Computed values

Formula  Space group  Method  Remark  Magnetization M [Bohr magnetons per atom]  expt.
Co<sub>2</sub>BPSe<sub>6</sub>  P4<sub>2</sub>nm, No. 102  r2SCAN+rVV10  -  0.0  -
BaRu<sub>2</sub>O<sub>5</sub>  P3m1, No. 156  r2SCAN  the magnetic order is undecided  0.1  -
Mn3P2  P42/mcm  r2SCAN+rVV10  -  0.0  -
CuGaAs2Se2  Cm  r2SCAN  -  0.0  -
CaYNiF7  P21/m  r2SCAN+U  -  0.0  -
CdFe<sub>2</sub>S<sub>4</sub>  I-4, No. 82  r2SCAN  -  0.0  -
Y9C  P63/mmc  r2SCAN  the magnetic order is undecided  0.0  -
AuGaTiS<sub>4</sub>  C2/m, No. 12  r2SCAN+rVV10  -  0.0  -
Nb<sub>5</sub>Co<sub>4</sub>Ge  R3m, No. 160  r2SCAN  -  0.5  -
Ga<sub>3</sub>VO<sub>6</sub>  F222, No. 22  r2SCAN+U  -  0.0  -
Li<sub>6</sub>Ni<sub>3</sub>Fe<sub>5</sub>CrO<sub>15</sub>  P-1, No. 2  r2SCAN+U  -  1.1  -
Mn<sub>2</sub>Ge  P6<sub>3</sub>/mmc, No. 194  r2SCAN  -  0.0  -
K3Li2Ti2F11  Pmma  r2SCAN+U  the magnetic order is undecided  0.1  -
Ge<sub>2</sub>MoN<sub>4</sub>  R3m, No. 160  r2SCAN  -  0.0  -
BiNbO<sub>5</sub>  P2, No. 3  r2SCAN+rVV10  the magnetic order is undecided  0.1  -
In<sub>2</sub>UO<sub>6</sub>  Pbcn, No. 60  r2SCAN+rVV10  -  0.0  -
Zr<sub>2</sub>TiO<sub>6</sub>  P2<sub>1</sub>/c, No. 14  r2SCAN+rVV10  -  0.0  -
Sn<sub>2</sub>VO<sub>6</sub>  P4<sub>2</sub>/mnm, No. 136  r2SCAN+U+rVV10  -  0.0  -
ZnHfN  I4/mmm  r2SCAN  -  0.0  -
Ni<sub>2</sub>NbSi  P-3m1, No. 164  r2SCAN  -  0.0  -
Ni<sub>2</sub>Pd<sub>6</sub>Te  Cmmm, No. 65  r2SCAN  the magnetic order is undecided  0.3  -
LiMgPdSn-type MnFeCoGe  -  r2SCAN  -  1.0  saturation moment per atom 1.05 μB (polycrystal, 3 K, vibrating sample magnetometry)
AgBi<sub>2</sub>SbO<sub>6</sub>  Pbcn, No. 60  r2SCAN+rVV10  -  0.0  -
YNb<sub>3</sub>O<sub>6</sub>  P6<sub>3</sub>22, No. 182  r2SCAN  -  0.0  -
TbTiVN<sub>4</sub>  Pnma, No. 62  r2SCAN  4f moments left out  0.0  -
La<sub>2</sub>Pd<sub>17</sub>  R-3m, No. 166  r2SCAN  -  0.0  -
Ni<sub>2</sub>MnO<sub>6</sub>  P-31m, No. 162  r2SCAN+U+rVV10  -  0.3  -
Fe<sub>7</sub>Co<sub>3</sub>Al<sub>10</sub>  P4/mmm, No. 123  r2SCAN  -  0.0  -
ordered Sr<sub>0.5</sub>Ca<sub>0.5</sub>ReO<sub>3</sub>  Pmc2<sub>1</sub>, No. 26  HSE06  -  0.0  -
NiSc<sub>2</sub>O<sub>4</sub>  Cmc2<sub>1</sub>, No. 36  r2SCAN+U  the magnetic order is undecided  0.3  -
ordered Mg<sub>0.25</sub>Zn<sub>0.75</sub>Se  P-43m, No. 215  r2SCAN  -  0.0  -
LiCuTe  P4/nmm, No. 129  r2SCAN+rVV10  -  0.0  -